1. NaK2As in F-43m: DFT-r2SCAN V/N 28.5 Å³ per atom
2. In2Ga3P3As2 in R3m: MACE-MPA-0+D3(BJ) (machine-learned potential) V/N 23.5 Å³ per atom
3. Mo2WSTe3Se2 in Cm, +1.5% (001) biaxial strain: rVV10 V/N 24.4 Å³ per atom
4. LaLiTe2 in R-3m: DFT-HSE06 V/N 31.5 Å³ per atom
5. Ga2MgSe3Te in P1, uniaxially strained by +1.5% along [010]: DFT (LDA) V/N 25.8 Å³ per atom
6. Ag3PdHf2 in P4mm: PET-OMAD-S (machine-learned potential) V/N 17.6 Å³ per atom
7. AlRbO2 in I-42d: DFT-HSE06 V/N 15.6 Å³ per atom [measured: AlRbO2 (Fd-3m): volume = 15.47 Å³/atom (diffraction)]
8. BaSiF6 in R-3m: DFT-PBEsol V/N 12.9 Å³ per atom [measured: volume = 13.08 Å³/atom (diffraction)]
9. Cu7Rh in P4/mmm: HSE12 V/N 12.2 Å³ per atom
10. Tl3TeBr in C2/m, +1.5% (100) biaxial strain: DFT-PBEsol V/N 34.8 Å³ per atom
11. VH in Cccm: DFT (LDA) V/N 7.6 Å³ per atom
12. Ag2GeSTe2 in P3m1: PET-OMat-S (machine-learned potential) V/N 23.2 Å³ per atom
13. ZrGeS2Se2 in P-3m1: r2SCAN+rVV10 V/N 22.9 Å³ per atom
14. SnCu2Ca in R-3m: PET-MAD-S 1.6 (machine-learned potential) V/N 20.9 Å³ per atom
15. AuAgIr2Y4C2 in I4/mmm: rMS-RPBEl V/N 19.4 Å³ per atom
16. ordered HfBr2.5Cl0.5 in Amm2: HSE06+D3(BJ) V/N 28.7 Å³ per atom
17. ordered In0.5Al0.5P0.75As0.25 in P-4m2, uniaxially strained by -1.5% along [110]: DFT-HSE06 V/N 23.4 Å³ per atom
18. In2SbSe in P4/mmm: DFT-r2SCAN V/N 26.5 Å³ per atom
19. ZnPb5Se2Te4 in P3m1: vdW-DF-C09 V/N 38.4 Å³ per atom
20. RhNaRb2F6 in Fm-3m: rev-vdW-DF2 V/N 15.5 Å³ per atom [measured: volume = 15.31 Å³/atom (diffraction)]
21. In2LiPd in Fm-3m: DFT-r2SCAN V/N 17.6 Å³ per atom
22. ordered Zr0.5Ti0.5Si in Amm2: optB88-vdW V/N 16.6 Å³ per atom
23. In2AlCo6Sc3 in C2/m: DFT-r2SCAN V/N 14.1 Å³ per atom
24. Ni2RuGe3 in P4/mmm: DFT-r2SCAN V/N 13.0 Å³ per atom
25. Sc3GeTe2 in P-3m1: PET-OMAD-S (machine-learned potential) V/N 23.2 Å³ per atom
26. TiN: DFT-PBEsol V/N 9.3 Å³ per atom [measured: volume = 9.51 Å³/atom (diffraction)]
27. Cs2LiScCl6 in P-3m1: r2SCAN-L V/N 27.6 Å³ per atom [measured: Cs2LiScCl6 (R-3m): volume = 27.66 Å³/atom (diffraction)]
28. CdAu2I4 in P-42m: DFT-PBEsol V/N 35.2 Å³ per atom
29. Ca4PCl5 in C2/m: MACE-MPA-0 (machine-learned potential) V/N 28.8 Å³ per atom
30. SnCdSe2 in Pmmn: optPBE-vdW V/N 30.2 Å³ per atom
31. GaN: PET-OMat-S (machine-learned potential) V/N 11.8 Å³ per atom [measured: volume = 11.52 Å³/atom (diffraction)]
32. KSnBrI2 in P21/m: rVV10 V/N 37.6 Å³ per atom